rhombohedral NiCo3ScMg [No. 160] by PBEsol -> average DOS within approximately ±0.4 eV of the Fermi level 1.042 states/eV per atom, spin polarization near the Fermi level -39.64 %, Voigt–Reuss–Hill shear modulus 70.91 GPa, aggregate Young's modulus Y (VRH) 183.2 GPa, maximum phonon frequency at Γ (simulation cell) 348.7 1/cm, largest single-site spin moment (m_max) 1.175 μB
cubic lutetium dihydride by HISS+SOC -> average DOS within approximately ±0.4 eV of the Fermi level 0.155 states/eV per atom
Pt2AgAu5 [I4/mmm] by r2SCAN+rVV10 -> average DOS within approximately ±0.4 eV of the Fermi level 0.400 states/eV per atom
tetragonal Mg5AgLa [No. 123] by r2SCAN -> average DOS within approximately ±0.4 eV of the Fermi level 0.708 states/eV per atom, maximum phonon frequency at Γ (simulation cell) 230.8 1/cm
Fe2InPb [Imm2] by optB88-vdW -> average DOS within approximately ±0.4 eV of the Fermi level 0.739 states/eV per atom, spin polarization near the Fermi level -28.52 %, largest single-site spin moment (m_max) 2.127 μB
Ga5B3N6As2 [P3m1] by HSE06 -> average DOS within approximately ±0.4 eV of the Fermi level 0.057 states/eV per atom
monoclinic Bi6La3SbAs2 [No. 12] by HSE06 -> average DOS within approximately ±0.4 eV of the Fermi level 0.475 states/eV per atom
rhombohedral V3TaHf2N6 [No. 155], keeping the Hf2TaNb3N6 lattice by HSE06 -> average DOS within approximately ±0.4 eV of the Fermi level 0.357 states/eV per atom
monoclinic ordered Y3Zn2Al0.5Ga0.5 [No. 12] by r2SCAN -> average DOS within approximately ±0.4 eV of the Fermi level 0.673 states/eV per atom, maximum phonon frequency at Γ (simulation cell) 249.9 1/cm, Y3Zn2Ga–Y3Zn2Al mixing energy (P-3m1 endmembers as reference) -0.362 meV per atom
orthorhombic ordered SrRu2Si0.5Ge1.5 [No. 38] by HISS -> average DOS within approximately ±0.4 eV of the Fermi level 0.159 states/eV per atom, SrRu2Ge2–SrRu2Si2 mixing energy (I4/mmm endmembers as reference) -4.583 meV per atom
MoNb2Al9 [Fmmm] by PBEsol -> average DOS within approximately ±0.4 eV of the Fermi level 0.333 states/eV per atom, Voigt–Reuss–Hill shear modulus 98.99 GPa, aggregate Young's modulus Y (VRH) 239.6 GPa, VRH Poisson's ratio 0.210, polycrystalline longitudinal sound velocity 7.556 km s⁻¹, S-wave velocity of the polycrystalline material 4.577 km s⁻¹
monoclinic PdAg3Ta2 [No. 6] by PBEsol -> average DOS within approximately ±0.4 eV of the Fermi level 0.558 states/eV per atom, Voigt–Reuss–Hill shear modulus 62.37 GPa, aggregate Young's modulus Y (VRH) 168.1 GPa, maximum phonon frequency at Γ (simulation cell) 196.6 1/cm, TaPd2–TaAg2 mixing energy (Cmcm endmembers as reference) -13.47 meV per atom, VRH Poisson's ratio 0.348
trigonal Nb5TaS6 [No. 162] by HSE06 -> average DOS within approximately ±0.4 eV of the Fermi level 0.492 states/eV per atom, Voigt–Reuss–Hill shear modulus 118.6 GPa, aggregate Young's modulus Y (VRH) 298.0 GPa, maximum phonon frequency at Γ (simulation cell) 394.9 1/cm, NbS–TaS mixing energy (P63/mmc endmembers as reference) -2.735 meV per atom, VRH Poisson's ratio 0.256
orthorhombic Sn2ZnPb3Te6 [No. 38], keeping the Pb3CdSn2Te6 lattice by LDA -> average DOS within approximately ±0.4 eV of the Fermi level 0.160 states/eV per atom
rhombohedral ordered Cd0.75Hg0.25SbAs [No. 160] by PBEsol -> average DOS within approximately ±0.4 eV of the Fermi level 0.385 states/eV per atom
tetragonal Zr6CN5 [No. 123] by HSE06 -> average DOS within approximately ±0.4 eV of the Fermi level 0.254 states/eV per atom
orthorhombic MoSnTe4 [No. 59] by r2SCAN -> average DOS within approximately ±0.4 eV of the Fermi level 0.544 states/eV per atom
orthorhombic AlMg2Zn3Y3La3 [No. 44] by r2SCAN+SOC -> average DOS within approximately ±0.4 eV of the Fermi level 0.865 states/eV per atom
AlB2-type manganese diboride [No. 191], +1.5% axial strain along [1-100] at fixed cross-section by r2SCAN -> average DOS within approximately ±0.4 eV of the Fermi level 0.141 states/eV per atom, maximum phonon frequency at Γ (simulation cell) 891.8 1/cm, largest single-site spin moment (m_max) 3.036 μB, E_strained − E_unstrained 2.998 meV per atom, longitudinal stress in uniaxial tension (+) or compression (−) 7.953 GPa; vs experimental value: unstrained MnB2 (P6/mmm): ordered moment 2.6 μB (powder, for Mn, neutron diffraction)
SrCaAu2Zn2 [C2/m] by HSE06 -> average DOS within approximately ±0.4 eV of the Fermi level 0.467 states/eV per atom
orthorhombic NiZnSrSi2N [No. 22] by HISS -> average DOS within approximately ±0.4 eV of the Fermi level 0.248 states/eV per atom, maximum phonon frequency at Γ (simulation cell) 1011 1/cm, SrNi2Si2N–SrZn2Si2N mixing energy (I4/mmm endmembers as reference) 35.34 meV per atom
triclinic SnGaPt10 [No. 2] by WC -> average DOS within approximately ±0.4 eV of the Fermi level 0.855 states/eV per atom
orthorhombic ordered WIn0.5Ga0.5O4 [No. 44] by HSE06 (remark: doubtful: a missing or small moment may come from starting with too little spin, or none) -> average DOS within approximately ±0.4 eV of the Fermi level 0.303 states/eV per atom
triclinic ordered Cr4Al0.5In0.5 [No. 2] by PBEsol (remark: not the ground state; doubtful: it relaxed to a cell whose proportions differ from the given one's by over 8%) -> average DOS within approximately ±0.4 eV of the Fermi level 0.719 states/eV per atom, Voigt–Reuss–Hill shear modulus 108.2 GPa, aggregate Young's modulus Y (VRH) 279.9 GPa, maximum phonon frequency at Γ (simulation cell) 370.1 1/cm, Cr4Al–Cr4In mixing energy (I4/m endmembers as reference) 14.39 meV per atom, VRH Poisson's ratio 0.293